First-principles data

We ran PBE+D3 on K2Ag2SeTe [P4mm] (remark: without LO-TO splitting) and found that its highest-frequency Γ mode without LO–TO splitting is 136 cm⁻¹.

When W3Ge2Si4 [Cm] (at 8 GPa) is calculated with SCAN, the density of electronic states g(E) within roughly 0.2 eV on either side of the Fermi level is 0.082 states/eV per atom.

When CoPtSi2 [P21] ((001) in-plane biaxial strain of -3%, no out-of-plane cell relaxation) is calculated with MACE-MPA-0 (machine-learned potential), the total energy per atom referenced to zero strain is 39.00 meV/atom and the mean in-plane stress σ_∥ (positive = tensile) is -18.35 GPa.

When TaSbO5 [Cmcm] is calculated with GGA-PBE (remark: doubtful), the harmonic average of the effective mass of holes over crystal directions is 1.610 m_e.

When Mo2WN3 [P-6m2] (constrained to the Mo2CrN3 lattice) is calculated with GGA-PBEsol, the mean NN distance is 2.103 Å and the mean distance between the tungsten site and the 6 closest atoms is 2.099 Å.

We ran r²SCAN on HfW2N3 [P-3m1] (remark: doubtful) and found that its heat of formation is -0.52 eV/atom.

We ran revPBE on Sn2SiGeSe8 [P-1] and found that its calculated band gap is 0.00 eV.

When Ti2CoAl3 [P4mm] (at 2.5 GPa) is calculated with WC, the average volume per atom is 14.3 Å³ per atom.

When MoSiC2 [P3m1] (P3m1 order with 25% unlike pairs) is calculated with PET-MAD-S 1.6 (machine-learned potential), the average volume per atom is 11.5 Å³ per atom.

We ran SevenNet-l3i5 (machine-learned potential) on Bi2MnFeO6 [R3] (-1.5% equibiaxial strain in (0001)) and found that its total energy per atom referenced to zero strain is 4.013 meV/atom and its mean in-plane stress σ_∥ (positive = tensile) is -3.242 GPa.

We ran LDA on Ni5Zn2Al3 [P4/mmm] (-1% biaxial strain in the (100) plane) and found that its density of electronic states g(E) within roughly 0.2 eV on either side of the Fermi level is 0.483 states/eV per atom.

We ran SevenNet-l3i5 (machine-learned potential) on Zn2InGaO5 [P63/mmc] (+3% biaxial strain in the (0001) plane) and found that its total energy per atom referenced to zero strain is 14.71 meV/atom and its mean in-plane stress σ_∥ (positive = tensile) is 6.043 GPa.

We ran RPBE on LaRu3Si2 [P6/mmm] and found that its density of electronic states g(E) within roughly 0.2 eV on either side of the Fermi level is 0.911 states/eV per atom.

When a sheet of WReS4 (+2% uniaxial strain in its plane, at right angles to a shortest lattice vector) is calculated with r²SCAN, the density of electronic states g(E) within roughly 0.2 eV on either side of the Fermi level is 0.422 states/eV per atom.

When VO2 [I4/m] ((001)-layered antiferromagnetic order) is calculated with GGA-PBE (remark: doubtful: the average over energy may be far from the value at the Fermi level itself, and can even change the other way), the density of electronic states g(E) within roughly 0.4 eV on either side of the Fermi level is 0.612 states/eV per atom.

We ran GGA-PBEsol on ScAlO3 [C2/c] and found that its min. optical phonon freq. at Γ (imag. as negative) is -182.7 cm⁻¹.

We ran GGA-PBEsol on rhombohedral BiAlO3 (-2% equibiaxial strain in (0001)) and found that its perpendicular strain ε_⊥ along the (0001) normal is 0.979 %.

We ran GFN1-xTB (tight binding) on wurtzite GaP ([11-20] axis strained uniaxially by +1.6%) and found that its average volume per atom is 22.7 Å³ per atom. When unstrained GaP (F-43m) is measured, the volume is 20.24 Å³/atom (diffraction).

We ran Stillinger-Weber (force field) on ordered ZnS0.5Se0.5 [Ima2] and found that its energy relative to the ordered R3m structure is -0.715 meV/atom.

We ran GGA-PBEsol on Sr2HfPbO6 [P4/mmm] (remark: doubtful) and found that its direction-averaged optical dielectric constant is 4.981 and its long-wavelength refractive index n_∞ averaged over polarisation directions is 2.232.

We ran r²SCAN+rVV10 on SnGeSTe [R3m] (+3.38% shear strain between [1-100] and [0001]) and found that its conduction-band effective mass is 0.17 m_e.

We ran LDA on InGaSb2 [P3m1] (at 0.5 GPa) and found that its calculated band gap is 0.00 eV. In experiments on Ga0.5In0.5Sb (alloy, F-43m) at ambient pressure, the band gap is 0.43 eV.

We ran MACE-MPA-0 (machine-learned potential) on CuAlO2 [P4mm] and found that its average volume per atom is 11.6 Å³ per atom. In experiments on CuAlO2 (R-3m), the volume is 10.04 Å³/atom (diffraction).

When HfSnP2I2 [Pm] is calculated with PBE+D3(BJ), the average volume per atom is 27.6 Å³ per atom.

When ordered Ge0.75Si0.25 [R3m] (sheared by +3.6% between the [0001] and [11-20] axes) is calculated with PET-OMat-S (machine-learned potential), the total energy per atom referenced to zero strain is 3.826 meV/atom and the stress in shear is 1.498 GPa.

When InScSi2O7 [C2] is calculated with PW91 (remark: doubtful: it includes the strain energy of another functional's geometry), the heat of formation is -2.70 eV/atom.

We ran HSE06 on ordered CdTe0.5S0.5 [P4/mmm] and found that its calculated band gap is 0.00 eV.

We ran PBE+D3(BJ) on NaHTi2O5 [Cm] and found that its heat of formation is -2.44 eV/atom.

When In2GaAlS6 [R3] is calculated with GGA-PBE, the average volume per atom is 20.4 Å³ per atom.

When Li2TaNbO6 [C2/c] is calculated with GGA-PBE, the crystal density is 5.085 g cm⁻³, the mean NN distance is 1.983 Å, the a-axis length is 5.099 Å, the lattice constant b is 9.722 Å, the cell length c is 10.29 Å and the cell angle beta (conventional cell) is 100.6 deg.

When ordered Sn0.25Si0.75 [P-3m1] ((10-10) in-plane biaxial strain of -1.5%, no out-of-plane cell relaxation) is calculated with GGA-PBEsol, the mean NN distance is 2.389 Å, the d_min(Si–first shell) is 2.330 Å and the longest Si–X distance (X = first-shell neighbor) is 2.564 Å.

We ran PET-OMAD-S (machine-learned potential) on GeSb [Pm-3m] and found that its average volume per atom is 22.2 Å³ per atom.